Computed values

Cu3NiPt (space group P3m1, No. 156) was studied in EAM (force field), where its volume equals 13.0 Å3/atom. Ba2HfSe6Ti (space group P-3m1, No. 164) (+1% uniaxial strain along [0001]) was studied in MACE-MPA-0 (machine-learned potential), where its volume equals 28.5 Å3/atom. Within MACE-MPA-0 (machine-learned potential), Ni3Si (space group Pm-3m) is found to have a volume of 10.8 Å3/atom. BiSbTe3 (space group R-3m, No. 166) (R-3m order with 0% unlike pairs) was studied in SevenNet-0+D3(BJ) (machine-learned potential), where its volume equals 32.4 Å3/atom. rhombohedral Sb2Te3 (space group R-3m) was studied in PET-OMAD-S+D3(BJ) (machine-learned potential), where its volume equals 29.6 Å3/atom. Measurements on it find a volume of 31.97 Å³/atom (302 K, diffraction). CNNbTa (space group P4/mmm, No. 123) (-2.4% biaxial strain in the (001) plane) was studied in MACE-MPA-0 (machine-learned potential), where its volume equals 10.8 Å3/atom. Within EAM (force field), Al2TiW (space group Cmmm, No. 65) is found to have a volume of 17.4 Å3/atom. Ca5Si3 (space group I4/mcm) was studied in GGA-PBE, where its volume equals 27.0 Å3/atom. Experimentally, it has a volume of 27.13 Å³/atom (diffraction). Cl3In4P3 (space group Cm, No. 8) was studied in GGA-PBE, where its volume equals 27.0 Å3/atom. CoFe3Mn3 (space group Cm, No. 8) (+0.5% biaxial strain in the (100) plane) was studied in r²SCAN (remark: doubtful), where its volume equals 10.2 Å3/atom. Within PBE+U, Al4FeO7 (space group Cmcm, No. 63) is found to have a volume of 11.8 Å3/atom. NbReTe4 (space group P-6m2, No. 187) (at 4 GPa) was studied in rev-vdW-DF2, where its volume equals 23.9 Å3/atom. Within GGA-PBEsol, Fe2Mn2Ni3Pd (space group P4mm, No. 99) (-0.75% uniaxial strain along [001]) is found to have a volume of 11.9 Å3/atom. Cu2HfVO4 (space group P4/mmm) (at 4 GPa) was studied in GGA-PBEsol, where its volume equals 9.8 Å3/atom. Within GGA-PBE, ordered Ta0.5Nb0.5 (space group Cmmm, No. 65) is found to have a volume of 18.2 Å3/atom. Ge2SbTe5V (space group P3m1, No. 156) (+1% uniaxial strain along [11-20]) was studied in rev-vdW-DF2, where its volume equals 27.9 Å3/atom. InAlNSb (space group R3m) was studied in MACE-MPA-0 (machine-learned potential), where its volume equals 22.0 Å3/atom. Within r²SCAN, SrO2 (space group Cmmm) (at 4 GPa) is found to have a volume of 13.8 Å3/atom. Experiment gives SrO2 (I4/mmm) at ambient pressure a volume of 13.76 Å³/atom (diffraction). LuO8ScTa2 (space group P2, No. 3) (+0.75% uniaxial strain along [001]) was studied in GGA-PBE, where its volume equals 12.5 Å3/atom. Within rev-vdW-DF2, I4Zr (space group P-43m, No. 215) (+1% biaxial strain in the (001) plane) is found to have a volume of 47.0 Å3/atom. Within GFN1-xTB (tight binding), ordered Zr0.2Ti0.8N (space group I4/m, No. 87) (-1.5% uniaxial strain along [100]) is found to have a volume of 9.3 Å3/atom. BiO4Ta (space group P-4m2, No. 115) was studied in GGA-PBE, where its volume equals 12.8 Å3/atom. In experiments on BiO4Ta (Pnna), the volume is 13.72 Å³/atom (diffraction). Within r²SCAN, AlB2-type Ni2Th is found to have a volume of 18.1 Å3/atom. When it is measured, the volume is 17.50 Å³/atom (diffraction). Within GGA-PBEsol, zinc-blende SZn is found to have a volume of 19.3 Å3/atom. As measured, it has a volume of 19.09 Å³/atom (diffraction).